Task: estimate the BEEF-vdW result for tetragonal Lu3Co2Zn in P4/mmm, tetragonal.
Answer: volume 19.0 Å³/atom

In experiments on C6H11NO5 (P1), the volume is 8.15 Å³/atom (150 K, diffraction).
Q: What does SevenNet-l3i5+D3(BJ) (machine-learned potential) give for triclinic C6H11NO5 in P1, triclinic?
A: The volume is 8.0 Å³/atom.

Task: estimate the DFT-LDA result for orthorhombic ordered MgSe0.125Te0.875 in Pmm2, orthorhombic (+4.5% strain applied along the [010] axis).
Answer: mean electron mass 0.15 m_e

Q: What does SevenNet-l3i5 (machine-learned potential) give for rhombohedral TaMoSi3C5 in R3m, rhombohedral?
A: The energy of formation is 0.04 eV/atom.

Q: What does optPBE-vdW give for rhombohedral Rh4Ga3Ge in R3, rhombohedral (cell parameters taken from Co4Ga3Ge)?
A: The density of states within about 0.2 eV of the Fermi level is 0.456 states/eV per atom.

Task: estimate the DFT-LDA result for rhombohedral CdPbO3 in R-3, rhombohedral (remark: doubtful: it includes the strain energy of another functional's geometry).
Answer: energy of formation -1.31 eV/atom

Task: estimate the r²SCAN result for tetragonal MoPt5Cu4 in P4/mmm, tetragonal.
Answer: energy of formation -0.21 eV/atom

Q: What does r²SCAN give for MgAl2O4 in Cmcm?
A: The theoretical band gap is 6.19 eV.

Task: estimate the r²SCAN result for monoclinic Ru4CoIr7 in C2, monoclinic.
Answer: shortest distance from Ru to its first shell of neighbours 2.650 Å and longest distance from Ru to its first shell of neighbours 2.756 Å

Task: estimate the HISS result for orthorhombic Ti4CdAu in Pmmn, orthorhombic (remark: doubtful: it relaxed to a cell whose proportions differ from the given one's by over 8%).
Answer: density of states within about 0.4 eV of the Fermi level 0.504 states/eV per atom

Task: estimate the PBEsol+U result for cubic BaTiO3 in Pm-3m, cubic (remark: doubtful: it includes the strain energy of another functional's geometry).
Answer: energy relative to the Amm2 structure -16.80 meV/atom

Q: What does BEEF-vdW give for orthorhombic TlVF8 in Amm2, orthorhombic?
A: The mean electron mass is 0.56 m_e.